According to HISS, barium iron tantalate (space group Fm-3m) (remark: not the ground state) has a calculated band gap of 3.82 eV.
According to HSE06, the Cd-Y-Ag compound CdY2Ag (space group P4/mmm) (cell parameters taken from MgY2Ag) has a calculated band gap of 0.00 eV.
At the HSE06 level, the Ta-Mo-Cu-Al compound TaMo2Cu6Al3 (space group Cmmm) shows a calculated band gap of 0.00 eV.
At the HSE06 level, the potassium copper telluride KCuTe (space group Cmcm) (remark: doubtful: the cell isn't fully relaxed) shows a calculated band gap of 2.68 eV.
According to RS-DDH, weberite-type La3O7Ta (under uniaxial strain of +1% in the [100] direction, other dimensions fixed) has a calculated band gap of 5.60 eV. Measurements on unstrained La3O7Ta (orthorhombic weberite, Cmcm) find a band gap of 4.6 eV.
According to HSE06, manganese(III) fluoride (space group Pm-3m) has a calculated band gap of 0.00 eV.
At the TASK level, the rubidium lithium bromide RbLiBr2 (space group Immm) (pressurized to 3 GPa) shows a calculated band gap of 7.40 eV.
According to HSE12+SOC, the calcium indium chloride CaInCl3 (space group Cmcm) (cell parameters taken from CaInBr3) has a calculated band gap of 4.45 eV.
According to r2SCAN+D4, BaLaZn4 (space group P6/mmm) has a calculated band gap of 0.00 eV.
According to r2SCAN+SOC, Co4NbTa4W2Zr (space group Amm2) (+0.75% (001) biaxial strain) has a calculated band gap of 0.00 eV.
According to HSE06, P2SeTeZr2 (space group Imm2) has a calculated band gap of 0.00 eV.
At the HSE06 level, Cd5STe4 (space group I-4) (shear strain of +3.38% between the [001] and [110] directions) shows a calculated band gap of 1.46 eV.
At the HSE06 level, delafossite CuInO2 (space group R-3m) (+1% uniaxial strain along [0001]) shows a calculated band gap of 1.62 eV.
At the PBEsol level, hcp cadmium (pressurized to 3 GPa) shows a calculated band gap of 0.00 eV. Measurements on Cd (P63/mmc) at ambient pressure find a band gap of 0 eV (a metal, no gap).
According to PBE0, AcAlLi2STe3 (space group Cm) has a calculated band gap of 2.87 eV.
At the BEEF-vdW level, C5NY4Zr2 (space group Cm) shows a calculated band gap of 0.00 eV.
According to B3LYP, Cd3SSe2 (space group Cmc21) has a calculated band gap of 2.00 eV.
At the GW (G0W0 from PBEsol) level, Na2SrSbF (space group P4/mmm) shows a calculated band gap of 1.81 eV.
At the HSE06 level, Co2Ni3Cu (space group P4/mmm) shows a calculated band gap of 0.00 eV.
According to HSE06, Al4PAsSb2 (space group I-42m) has a calculated band gap of 1.30 eV.
At the r2SCAN level, Ba2O5SiSr (space group I4/mcm) shows a calculated band gap of 3.88 eV.
According to HSE06, the yttrium aluminum gallium oxide Y4Al3GaO12 (space group P-1) has a calculated band gap of 7.43 eV.
According to LDA, the barium nickel oxide BaNi4O8 (space group R-3m) has a calculated band gap of 0.00 eV.
According to optB88-vdW, the palladium tin phosphide Pd5SnP (space group P4/mmm) has a calculated band gap of 0.00 eV.